First-principles data

LuWN$_{3}$ (C2/c) / r2SCAN / high-frequency dielectric constant 6.91 / lowest zone-center optical phonon frequency 63 1/cm / maximum zone-center phonon frequency with LO-TO splitting 998 1/cm
Ta6Ga2Ge9As (C2), (10-1) surface / r2SCAN / E$_{vac}$ − E$_{F}$ 4.32 eV
MoB (molybdenum monoboride) (Pnma) / r2SCAN / mean atomic volume 10.3 Å³/atom; vs observed: MoB (I41/amd): volume = 10.23 Å³/atom (diffraction)
fct CoPt / r2SCAN / E$_{form}$ of the lowest-energy stoichiometric antisite pair 0.51 eV